DFT results

Q: What does r2SCAN meta-GGA give for monoclinic ordered Zr0.5Ti0.5GeSi (space group C2, no. 5)?
A: The volume is 16.2 Å3/atom.

Q: What does DFT (PBE) give for monoclinic MgSnSSe (space group Cm, no. 8)?
A: The volume is 23.1 Å3/atom.

Task: estimate the r2SCAN meta-GGA result for tetragonal Sc5MnAl2C2 (space group I4/mmm, no. 139).
Answer: volume 17.4 Å3/atom

Task: estimate the DFT-LDA result for orthorhombic CdSnAsP (space group I2_12_12_1, no. 24).
Answer: volume 26.1 Å3/atom

Task: estimate the PET-OMat-S (machine-learned potential) result for trigonal Sc2InN3 (space group P-3m1, no. 164).
Answer: volume 12.0 Å3/atom

Task: estimate the DFT (PBE) result for CuAl7 (space group R-3m).
Answer: volume 15.8 Å3/atom

Q: What does DFT (PBEsol) give for monoclinic ordered TlGaSe0.5Te0.25S1.25 (space group Pm, no. 6)?
A: The volume is 24.5 Å3/atom.

Q: What does GFN1-xTB (tight binding) give for TiWSe4 (space group P-6m2)?
A: The volume is 18.8 Å3/atom.

Q: What does PET-OMat-S (machine-learned potential) give for Be6Te5Se (space group Cm)?
A: The volume is 21.8 Å3/atom.

Task: estimate the DFT (PBEsol) result for monoclinic ordered K0.5Rb0.5CuCl1.5Br1.5 (space group Cm, no. 8).
Answer: volume 25.7 Å3/atom

As measured, PbBr2 (Pnma) has a volume of 30.34 Å³/atom (diffraction).
Task: estimate the rev-vdW-DF2 result for rhombohedral PbBr2 (space group R-3m, no. 166).
Answer: volume 35.8 Å3/atom

Task: estimate the PET-OMat-S (machine-learned potential) result for SiGe (space group Pm).
Answer: volume 22.0 Å3/atom